First-principles data

* Be2 O7 Si1 Y2 (space group P21): an estimate of Ce³⁺'s light (r²SCAN+U ΔSCF and a learned potential's force constants, scaled to measurement) estimated E_em (Ce³⁺, 5d→4f) 3.00 eV
* barytocalcite BaCa(CO3)2: an estimate of Ce³⁺'s light (r²SCAN+U ΔSCF and a learned potential's force constants, scaled to measurement) estimated E_em (Ce³⁺, 5d→4f) 3.35 eV
* Ba1 Ca1 Cs2 H6 (space group Fm-3m): an estimate of Ce³⁺'s light (r²SCAN+U ΔSCF and a learned potential's force constants, scaled to measurement) estimated E_em (Ce³⁺, 5d→4f) 1.92 eV
* Al2 Ca1 N4 Sr2 (space group C2/c): an estimate of Ce³⁺'s light (PBEsol ΔSCF and a learned potential's force constants, scaled to measurement) estimated E_em (Ce³⁺, 5d→4f) 1.68 eV
* rhombohedral YOF (space group R-3m): an estimate of Ce³⁺'s light (r²SCAN+U ΔSCF and a learned potential's force constants, scaled to measurement) estimated E_em (Ce³⁺, 5d→4f) 3.19 eV
* CaMgSiO4 olivine: an estimate of Ce³⁺'s light (PBEsol ΔSCF and a learned potential's force constants, scaled to measurement) estimated E_em (Ce³⁺, 5d→4f) 3.19 eV
* B3 Ba3 Ca1 K1 N6 (space group R-3m): an estimate of Ce³⁺'s light (r²SCAN+U ΔSCF and a learned potential's force constants, scaled to measurement) estimated E_em (Ce³⁺, 5d→4f) 2.26 eV
* Cl5 Gd3 O6 Si2 (space group C2/m): an estimate of Ce³⁺'s light (r²SCAN+U ΔSCF and a learned potential's force constants, scaled to measurement) estimated E_em (Ce³⁺, 5d→4f) 3.37 eV
* LiSrAlN2 (space group P21/c): an estimate of Ce³⁺'s light (PBEsol ΔSCF and a learned potential's force constants, scaled to measurement) estimated E_em (Ce³⁺, 5d→4f) 1.85 eV
* Ba1 K1 La1 O5 Si1 (space group Ima2): an estimate of Ce³⁺'s light (r²SCAN+U ΔSCF and a learned potential's force constants, scaled to measurement) estimated E_em (Ce³⁺, 5d→4f) 2.42 eV
* NaCaPO4 (space group Pnma): an estimate of Ce³⁺'s light (PBEsol ΔSCF and a learned potential's force constants, scaled to measurement) estimated E_em (Ce³⁺, 5d→4f) 3.39 eV
* C1 F1 Gd1 N2 (space group Pnma): an estimate of Ce³⁺'s light (r²SCAN+U ΔSCF and a learned potential's force constants, scaled to measurement) (remark: in a strongly distorted host) estimated E_em (Ce³⁺, 5d→4f) 3.24 eV
* Al1 La1 Li2 O4 (space group I-42m): an estimate of Ce³⁺'s light (r²SCAN+U ΔSCF and a learned potential's force constants, scaled to measurement) estimated E_em (Ce³⁺, 5d→4f) 3.18 eV
* Al5 Gd1 Lu2 O12 (space group I41/acd): an estimate of Ce³⁺'s light (r²SCAN+U ΔSCF and a learned potential's force constants, scaled to measurement) estimated E_em (Ce³⁺, 5d→4f) 2.50 eV
* Al1 La1 O5 Sr2 (space group Fmmm): an estimate of Ce³⁺'s light (PBEsol ΔSCF and a learned potential's force constants, scaled to measurement) estimated E_em (Ce³⁺, 5d→4f) 2.28 eV
* Cl2 La1 N3 Si2 (space group R32): an estimate of Ce³⁺'s light (r²SCAN+U ΔSCF and a learned potential's force constants, scaled to measurement) estimated E_em (Ce³⁺, 5d→4f) 3.17 eV